A P substitutional on O in F5H2K2MnO in P21/m (1 in 4) was studied in r²SCAN+rVV10 (remark: not the ground state), where its net spin magnetisation per cell equals 17 μ_B and its largest local magnetic moment (spin contribution) equals 3.426 μ_B.
Within DFT-PBEsol, a Sc substitutional on Zr (site 1 of 3) in C7TiZr6 in C2/m (1 in 18) is found to have a DOS near E_F (about ±0.4 eV) of 0.177 states/eV per atom.
The (110) surface of Mg2ZrTi in P4mm (6.3 Å film) was studied in PET-OMAD-S (machine-learned potential), where its surface energy equals 1.2 J m-2.
Within r²SCAN+rVV10, Pb substituting for Li (site 1 of 2) in NaLi2InF6 in R3 (1 in 8) is found to have an energy of substitution of 5.3 eV.
An O substitutional on C (site 2 of 2) in C4NZr5 in C2/m (1 in 12) was studied in DFT-r2SCAN, where its lattice parameter along the a axis equals 5.733 angstrom, its cell parameter along the b axis equals 3.309 angstrom, its c equals 13.65 angstrom, its mean dopant–neighbour distance over the 6 closest atoms equals 2.392 angstrom and its atomic volume change ΔΩ/Ω_0 equals -0.548 %.
The neutral Zn self-interstitial in Ga4La2PtZn3 in P-4m2 (30-atom cell, from the pure elements) was studied in DFT-HSE06 (remark: doubtful: it includes the strain energy of another functional's geometry), where its E_form equals 1.7 eV.
A Sb substitutional on P (next to 4 In) in As2GaIn5P4 in P-4m2 (1 in 8) was studied in DFT-r2SCAN, where its energy of substitution equals 0.6 eV.
Within HSE12, a Ge substitutional on As (next to 1 Al and 3 Ga) in Al2AsGa2N3 in P1 (1 in 4) is found to have a DOS near E_F (about ±0.4 eV) of 0.032 states/eV per atom.
Ga substituting for Cd in CdCr2SnO6 in R3 (1 in 4) was studied in AK13, where its theoretical largest spacing between adjacent energy levels near the Fermi level equals 1.643 eV and its theoretical energy separation between the highest filled and lowest empty states equals 0.000 eV.
Within DFT-PBEsol, InBi (indium bismuthide) in P-6m2 is found to have an average volume per atom of 28 Å3/atom. As measured, InBi (P4/nmm) has a volume of 29.88 Å³/atom (diffraction).
A Ge substitutional on Sn in Cu2HgS4Sn in I-42m (1 in 4) was studied in AM05 (remark: doubtful: it includes the strain energy of another functional's geometry), where its energy of substitution equals 0.1 eV.
Within DFT-PBEsol, Al5NiRh2Ru2 in P4mm is found to have a min. optical phonon freq. at Γ (imag. as negative) of 81.67 cm⁻¹.